Calculated properties

We ran HSE on digallium trisulfide (Ga2S3) [Imm2, no. 44] and found that its theoretical electronic band gap is 2.64 eV. In the lab, Ga2S3 (monoclinic, Cc) shows a band gap of 3.05 eV (single crystal, 300 K, thermoreflectance). We ran HSE06+D3(BJ) on AlTe [R-3m] (+1.5% biaxial strain in the (0001) plane, other dimensions held) and found that its theoretical electronic band gap is 1.62 eV. We ran DFT-LDA on As3Ga4P [R3m, no. 160] and found that its theoretical electronic band gap is 0.54 eV. Measurements on As3Ga4P (alloy, F-43m) find a band gap of 1.72 eV (film, photoluminescence). We ran RS-DDH on disodium hexachlorostannate (Na2SnCl6) [P-31m, no. 162] and found that its theoretical electronic band gap is 5.24 eV. We ran HSE on AcHgO6I [P312] (+3% biaxial strain in the (10-10) plane, other dimensions held) and found that its theoretical electronic band gap is 2.84 eV. When BaGa3Zn [I-4m2, no. 119] is calculated with HSE, the theoretical electronic band gap is 0.00 eV. We ran HSEsol on NiAg4Sn [C2/m] and found that its theoretical electronic band gap is 0.00 eV. We ran r²SCAN on K2TiRuC6 [Fm-3m] and found that its theoretical electronic band gap is 0.00 eV.